Calculated properties

Task: estimate the rVV10 result for orthorhombic SnSe (tin monoselenide) (Cmcm) (remark: doubtful).
Answer: directionally averaged hole effective mass (harmonic mean) 0.135 m_e
In the lab, SnSe (orthorhombic, distorted NaCl, Pnma) shows a hole mass of 0.15 m_e.

Task: estimate the DFT-PBEsol result for cubic Pt2P (Fm-3m).
Answer: N(E) within ~0.2 eV of EF 0.941 states/eV per atom and mean Fermi velocity ⟨vF⟩ 3.760 10⁵ m/s

Q: What does r2SCAN+rVV10 give for 1T-TiSe2 (P-3m1) (-0.8% biaxial strain in the (0001) plane)?
A: The cell volume per atom is 21.8 Å³/atom.
As measured, unstrained TiSe2 (P-3m1) has a volume of 21.80 Å³/atom (diffraction).

Q: What does DFT-r2SCAN give for cubic SnGe7 (P-43m)?
A: The cell volume per atom is 24.4 Å³/atom.

Q: What does DFT (LDA) give for trigonal Sc2InN3 (P-3m1) (remark: doubtful: it includes the strain energy of another functional's geometry)?
A: The E_f is -1.77 eV/atom.

Task: estimate the PET-MAD-S 1.6 (machine-learned potential) result for tetragonal ZrTiPd2Sn2 (P-4m2) (remark: without LO-TO splitting).
Answer: highest Γ-point phonon frequency 221 cm^-1

Q: What does SevenNet-0 (machine-learned potential) give for hexagonal LaH2F (P6/mmm) (+1.6% uniaxial strain along [11-20])?
A: The lowest optical phonon frequency at Γ (imaginary shown as negative) is 53.09 cm^-1.

Q: What does DFT-PBE give for a sheet of HfSSe?
A: The ⟨dNN⟩ is 2.596 Å, the z_max − z_min of the atomic positions is 3.014 Å, the cell length a is 3.705 Å and the mean Hf-site bond distance (CN = 6) is 2.618 Å.

Q: What does MS2 give for monoclinic Si3Ge5 (Cm) (+0.5% biaxial strain in the (001) plane)?
A: The calculated bandgap energy is 0.54 eV.

Q: What does HSE06@PBE give for InGa3N4 (P3m1)?
A: The calculated smallest valence-to-conduction band gap at the same k-point is 1.852 eV.
When InGa3N4 (alloy, P63mc) is measured, the band gap is 2.55 eV (film, 105 nm, 295 K, optical transmission).

Q: What does DFT-PBE give for rhombohedral Bi2RuFeO6 (R3) (-4.5% biaxial strain in the (0001) plane)?
A: The N(E) within ~0.2 eV of EF is 0.620 states/eV per atom, the largest local spin magnetic moment μ_spin is 3.660 μ_B, the total energy per atom referenced to zero strain is 35.71 meV/atom and the mean in-plane normal stress in the tension-positive convention is -9.716 GPa.

Q: What does rev-vdW-DF2 give for trigonal GeBiSb3Te7 (P3m1) (-1.5% biaxial strain in the (0001) plane)?
A: The cell volume per atom is 31.6 Å³/atom.

Q: What does DFT-PBEsol give for MnFeNi (I4mm) (+2.25% uniaxial strain along [001], other dimensions held) (remark: not the ground state)?
A: The N(E) within ~0.2 eV of EF is 1.430 states/eV per atom, the mean Fermi velocity ⟨vF⟩ is 2.193 10⁵ m/s, the electron spin polarization in an energy window around EF is 48.14 % and the largest local spin magnetic moment μ_spin is 2.323 μ_B.

Task: estimate the DFT (LDA) result for bismuth ruthenate pyrochlore (-1% biaxial strain in the (110) plane).
Answer: cell volume per atom 11.7 Å³/atom

Q: What does DFT-PBE give for hexagonal Mo2CoNiP2 (P-62m) (at 1.5 GPa)?
A: The N(E) within ~0.4 eV of EF is 0.631 states/eV per atom.

Q: What does DFT-r2SCAN give for SnPbZrNbO6 (P4mm) (at 5 GPa) (remark: doubtful)?
A: The N(E) within ~0.2 eV of EF is 0.151 states/eV per atom.